Calculations on Ba3TaTi2O9 (P4/mmm) with DFT-PBEsol (remark: doubtful: it includes the strain energy of another functional's geometry) yield a formation energy from the elements of -3.17 eV/atom.
Calculations on CsPbCl3 (I4/mcm) with PET-OMat-S (machine-learned potential) yield a mean atomic volume of 36.7 Å3/atom. Experimentally, CsPbCl3 (Pm-3m) has a volume of 35.22 Å³/atom (diffraction).
Calculations on NbCrS₂Se₂ (P2/m) with vdW-DF2 yield a net magnetic moment μ of 0.43 μB/atom.
With PET-OMat-S (machine-learned potential), we obtain for In₂BAlAs₄ (P3m1) a lowest q = 0 optical phonon frequency ν_opt (minus sign if imaginary) of 35.00 1/cm.
Calculations on Sc₂YN₃ (P-3m1) with PET-OMAD-S (machine-learned potential) yield a c44 of 148.8 GPa.
With DFT-PBE, we obtain for molybdenum mononitride (MoN) (I4/mmm) a Fermi velocity averaged over the Fermi surface of 4.879 10⁵ m/s.
With LDA (VWN), we obtain for L11 PtCu (R-3m) an electronic DOS in a window of about ±0.2 eV centered on the Fermi energy of 0.442 states/eV per atom and a Fermi velocity averaged over the Fermi surface of 7.258 10⁵ m/s.
Calculations on TiGeO₄ (Cmmm) (biaxial ε∥ = -1.6%, (001) plane) with DFT-PBE (remark: doubtful) yield a mean electronic dielectric constant ε∞ of 6.009 and a static refractive index n(0) averaged over directions of 2.451.
With DFT-PBE, we obtain for HfWSi4 (Cmmm) an electronic DOS in a window of about ±0.2 eV centered on the Fermi energy of 0.325 states/eV per atom.
Calculations on NiPtFe₆ (P-6m2) with MACE-MPA-0 (machine-learned potential) yield a c44 of 33.48 GPa, a Hill-averaged Poisson ratio of 0.406, a polycrystalline longitudinal elastic wave velocity vl of 4.253 km/s, an aggregate shear-wave velocity VS of 1.692 km/s and a Debye characteristic temperature from elastic data of 245.9 K.
With DFT-PBE, we obtain for Al₅GaSb₃As₃ (Pm) (uniaxially strained by +1.5% along [001], zero transverse strain) a calculated bandgap of 0.55 eV.
Calculations on AlIn₄N₅ (C2/m) (biaxial ε∥ = +1%, (001) plane) with DFT-PBEsol yield an elastic strain energy of 2.365 meV per atom and an average in-plane stress (tensile positive) of 3.341 GPa.
With rev-vdW-DF2, we obtain for AlBN₂ (P-62m) a calculated bandgap of 2.55 eV.
Calculations on CaSrH₄ (Pmn2₁) with DFT-PBE yield a density ρ of 2.714 g/cm^3, a mean nearest-neighbour distance of 2.360 angstrom, a unit-cell edge length a of 3.730 angstrom, a cell length b of 6.142 angstrom, a lattice parameter c of 7.037 angstrom and an avg. NN distance at the Sr site (9 neighbors) of 2.539 angstrom.
Calculations on Zr₂HfO₆ (C2) (+2.4% uniaxial deformation along [100]) with r²SCAN+rVV10 yield an effective mass of electrons of 0.62 mₑ.
With DFT-PBE, we obtain for Al₂FeCrGe₂ (P-4m2) an electronic DOS in a window of about ±0.2 eV centered on the Fermi energy of 0.419 states/eV per atom, a spin polarisation of the electronic states near the Fermi level of -28.43 % and a max. atomic spin moment ms of 1.709 μ_B.